{"compound": "hexagonal ZnTe", "space_group": "P63mc", "system": "(10-10) face, thickness t = 14.8 Å", "method": "DFT-PBEsol", "average nearest-neighbor distance [Å]": 2.593, "film thickness measured between the outermost atomic centers [Å]": 12.81, "minimum atomic pair distance r_min [Å]": 2.516}
{"compound": "NbP2O7", "space_group": "Pa-3", "method": "DFT-PBEsol", "a-axis lattice constant [Å]": 8.354, "observed": "a = 8.083 Å (diffraction)"}
{"compound": "lithium nickel oxide LiNiO2", "space_group": "I41/amd", "method": "DFT-PBEsol", "N(E) within ~0.2 eV of EF [states/eV per atom]": 0.326}
{"compound": "Na2Ta4O11", "space_group": "R-3c", "system": "Ag substituting for Na, 1 in 4", "method": "MACE-MPA-0 (machine-learned potential)", "substitution energy [eV]": 3.3}
{"compound": "MgAg", "space_group": "R-3m", "system": "(10-10) surface, 6.0 Å film", "method": "DFT (LDA)", "average nearest-neighbor distance [Å]": 2.740, "film thickness measured between the outermost atomic centers [Å]": 5.178, "minimum atomic pair distance r_min [Å]": 2.709}
{"compound": "wurtzite-derived WZn3N4", "method": "DFT-PBEsol", "a-axis lattice constant [Å]": 6.496, "b-axis lattice constant [Å]": 5.620, "unit-cell parameter c [Å]": 5.306, "density [g/cm^3]": 7.475, "average nearest-neighbor distance [Å]": 1.929, "average distance from W to its 4 nearest neighbors [Å]": 1.878, "observed": "a = 6.56, b = 5.681, c = 5.324 Å (synchrotron powder XRD, on the paper's own axes)"}
{"compound": "Sn3Ge5", "space_group": "P3m1", "system": "neutral Sn vacancy (site 1 of 3), 32-atom cell", "method": "optB86b-vdW", "remark": "doubtful", "cell spin magnetic moment [Bohr magnetons]": 0.307, "largest atomic spin magnetic moment [Bohr magnetons]": 0.029}
{"compound": "barium strontium oxide BaSrO2", "space_group": "P4/mmm", "method": "SevenNet-l3i5 (machine-learned potential)", "mean atomic volume [Å^3/atom]": 20}